DFT results

compound; symmetry; case; measured; theory; remark; mean atomic volume [Å^3/atom]
Se; P3121; -0.75% biaxial strain in the (0001) plane; unstrained Se (P3121): volume = 27.26 Å³/atom (diffraction); PET-OMAD-S+D3(BJ) (machine-learned potential); -; 22
In3GaSb4; P-43m, no. 215; -; -; DFT (PBE); -; 35
Heusler MnCo2Sb; Fm-3m, no. 225; -; -; DFT (PBEsol); -; 13
LaYPt4Si4; Cmmm; -0.5% uniaxial strain along [100]; -; DFT (PBEsol); -; 18
Sr2TiRuO6; I4/m, no. 87; +0.5% isotropic strain within the (100) plane; -; MACE-MPA-0 (machine-learned potential); -; 13
B2NP; Cm; -1.2% uniaxial strain along [001]; -; SevenNet-0+D3(BJ) (machine-learned potential); -; 9
Pt6GeSi2; P31m, no. 157; -; -; PET-MAD-S 1.6 (machine-learned potential); -; 15
MoPt2Si3; Pmc2_1, no. 26; -; volume = 14.57 Å³/atom (293 K, diffraction); DFT (PBEsol); -; 15
TlAuNP; R3m; at 3 GPa; -; DFT (PBEsol); -; 19
V2CO; R-3m; at 1.5 GPa; -; PET-OMat-S (machine-learned potential); -; 10
W2Mo2Ge3Si5; Pm, no. 6; -; -; SevenNet-0 (machine-learned potential); -; 14
In6PAs5; P3m1; +2.4% biaxial strain in the (0001) plane; -; r2SCAN meta-GGA; -; 29
Ag2CuSn; Pmn21; -1.2% biaxial strain in the (001) plane; -; PET-MAD-S 1.6 (machine-learned potential); -; 17
K2NaAlF6; Fm-3m, no. 225; -; volume = 13.36 Å³/atom (diffraction); DFT (PBEsol); -; 13
ScInN2; P4/mmm, no. 123; +1% uniaxial deformation along [001]; -; r2SCAN meta-GGA; -; 12
Co3Mn; Pm-3m, no. 221; -; -; DFT (PBE); doubtful; 11
YPt2AlP; P4/nmm, no. 129; -; -; r2SCAN meta-GGA; -; 18
Be3ZnO3S; Pm, no. 6; -; -; AM05; -; 10
Nb4CN3; P3m1, no. 156; ordered P3m1 structure with 25% unlike-atom pairs; -; r2SCAN meta-GGA; -; 11
V2SeS; P-6m2; -; -; PET-OMat-S (machine-learned potential); -; 14
La2CrVO6; P4/mmm, no. 123; -; -; DFT (PBE); -; 12
Au2Ni2Pd2InGe; P3m1; at 1.5 GPa; -; DFT (PBEsol); -; 15
Na2SiO3; Cmc2_1, no. 36; +1.2% isotropic strain within the (010) plane; unstrained Na2SiO3 (Cmc21): volume = 12.58 Å³/atom (diffraction); PET-MAD-S 1.6 (machine-learned potential); -; 13
WMo3S8; Imm2; -; -; rev-vdW-DF2; -; 18
niningerite (MgS); -; -; volume = 17.61 Å³/atom (diffraction); PET-MAD-S 1.6 (machine-learned potential); -; 18
Sc3InN4; C2/m, no. 12; -0.8% isotropic strain within the (100) plane; -; DFT (PBE); -; 12
BaSr2Zr3O9; P4/mmm, no. 123; -; -; MACE-MPA-0 (machine-learned potential); -; 15
ZrTi3O8; Cm; +2.4% biaxial strain in the (100) plane; -; DFT (PBE); -; 13
CoFe; P-6m2, no. 187; -1% isotropic strain within the (0001) plane; unstrained CoFe (Pm-3m): volume = 11.66 Å³/atom (diffraction); SevenNet-l3i5 (machine-learned potential); -; 11
GaAlO3; R3m, no. 160; +0.8% isotropic strain within the (11-20) plane; -; DFT (PBEsol); -; 10
ZrSi2O6; C2; +1% uniaxial strain along [100]; -; PET-OMAD-S (machine-learned potential); -; 16
In6Se7; P2_1/m, no. 11; +2.4% isotropic strain within the (001) plane; unstrained In6Se7 (P21): volume = 25.55 Å³/atom (diffraction); PET-OMAD-S (machine-learned potential); -; 26